Calculated properties

* ordered Si0.1Ge0.9 (I-4m2): PET-OMAD-S (machine-learned potential) (remark: without LO-TO splitting) highest zone-center phonon 380 cm-1
* Cs2NaHgF6 (cesium sodium mercury fluoride) (Fm-3m), 4 GPa: GGA-PBEsol (remark: without LO-TO splitting) highest zone-center phonon 460 cm-1
* hexagonal CoGeMn, uniaxial strain ∥ [11-20]: +3%: HSE (remark: without LO-TO splitting) highest zone-center phonon 272 cm-1
* intermetallic CoRh7 (Fm-3m): PET-OMat-S (machine-learned potential) (remark: not the ground state; without LO-TO splitting) highest zone-center phonon 247 cm-1
* As2C2TaTi3 (P3m1): GGA-PBEsol (remark: without LO-TO splitting) highest zone-center phonon 634 cm-1
* CGaMo2 MAX phase, uniaxial strain ∥ [1-100]: +1%: HSE (remark: without LO-TO splitting) highest zone-center phonon 637 cm-1
* Ca5NbO6 (calcium niobium oxide) (C2/m), uniaxial strain ∥ [100]: -1.2%: PET-OMat-S (machine-learned potential) (remark: without LO-TO splitting) highest zone-center phonon 428 cm-1
* GaSb-I, 3 GPa: r²SCAN (remark: without LO-TO splitting) highest zone-center phonon 239 cm-1 [observed: GaSb (F-43m): highest zone-centre phonon = 226 cm⁻¹ (by Raman scattering, on a bulk sample)]
* CdSnSTe (Pmm2), on the lattice of CdHgSTe: r²SCAN (remark: without LO-TO splitting) highest zone-center phonon 274 cm-1
* ordered Ge0.3Si0.7 (R3m), biaxial ε∥ = -0.75%, (0001) plane: HSE (remark: without LO-TO splitting) highest zone-center phonon 515 cm-1 [observed: Ge0.3Si0.7 (alloy, Fd-3m): highest zone-centre phonon = 499 cm⁻¹ (film, Raman)]
* Se3SnTeZr (P3m1): r2SCAN+rVV10 (remark: without LO-TO splitting) highest zone-center phonon 246 cm-1
* OS2Sc2 (Cmc2_1): r2SCAN+D3(BJ) (remark: without LO-TO splitting) highest zone-center phonon 495 cm-1
* NiTe (nickel telluride) (R-3m), uniaxial strain ∥ [1-100]: -1%: HSE06+D3(BJ) (remark: without LO-TO splitting) highest zone-center phonon 257 cm-1
* intermetallic TaW3 (Immm), biaxial ε∥ = -2%, (001) plane: HSE (remark: without LO-TO splitting) highest zone-center phonon 237 cm-1
* intermetallic Cu2AuSn2 (P3m1), 3 GPa: PET-OMat-S (machine-learned potential) (remark: without LO-TO splitting) highest zone-center phonon 195 cm-1
* intermetallic CoPdNi4 (P3m1), uniaxially strained by +2.4% along [11-20], zero transverse strain: PET-OMat-S (machine-learned potential) (remark: without LO-TO splitting) highest zone-center phonon 277 cm-1
* TlAlS2 (C2/c): GGA-PBEsol (remark: without LO-TO splitting) highest zone-center phonon 486 cm-1
* A15 V3Au (Pm-3n), +1.6% biaxial strain in the (110) plane, other dimensions held: HSE (remark: without LO-TO splitting) highest zone-center phonon 267 cm-1
* Cd3MgS3Se (P3m1), 1 GPa: GGA-PBEsol (remark: without LO-TO splitting) highest zone-center phonon 324 cm-1
* Ag2CuSbSe4 (I-4): PET-MAD-S 1.6 (machine-learned potential) (remark: without LO-TO splitting) highest zone-center phonon 212 cm-1
* intermetallic MoIr5 (Cmmm): HSE (remark: without LO-TO splitting) highest zone-center phonon 238 cm-1
* AlBGaInSb4 (Pm): r²SCAN (remark: without LO-TO splitting) highest zone-center phonon 487 cm-1
* intermetallic Ir2Rh2Cu (Cm), 20 GPa: PET-OMAD-S (machine-learned potential) (remark: without LO-TO splitting) highest zone-center phonon 261 cm-1
* intermetallic Pd2AgGa (I4/mmm): PET-OMat-S (machine-learned potential) (remark: without LO-TO splitting) highest zone-center phonon 197 cm-1
* KNa2P (potassium sodium phosphide) (Pmmn), biaxial ε∥ = +0.75%, (001) plane: WC (remark: without LO-TO splitting) highest zone-center phonon 228 cm-1
* InN (indium nitride) (F-43m): GFN1-xTB (tight binding) (remark: without LO-TO splitting) highest zone-center phonon 425 cm-1 [observed: InN (F-43m): highest zone-centre phonon = 457 cm⁻¹ (film, Raman scattering)]
* TiO2 (titanium oxide) (R3m): r2SCAN+D3(BJ) (remark: without LO-TO splitting) highest zone-center phonon 761 cm-1 [observed: TiO2 (rutile, P42/mnm): highest zone-centre phonon = 826 cm⁻¹ (B2g, highest Raman-active mode)]
* Cu2ZrP2 (copper zirconium phosphide) (P-3m1), uniaxial strain ∥ [0001]: +1.5%: HSE (remark: without LO-TO splitting) highest zone-center phonon 337 cm-1
* Al3B2P3Sb2 (R3m): MACE-MPA-0 (machine-learned potential) (remark: without LO-TO splitting) highest zone-center phonon 552 cm-1
* BeCd3SeTe3 (Cm), in the unit cell of BeZn3SeTe3: r²SCAN (remark: without LO-TO splitting) highest zone-center phonon 542 cm-1
* intermetallic V3Ni (Pm-3n): GGA-PBEsol (remark: without LO-TO splitting) highest zone-center phonon 336 cm-1
* AgEuFS (P4/nmm): GGA-PBEsol (remark: without LO-TO splitting) highest zone-center phonon 294 cm-1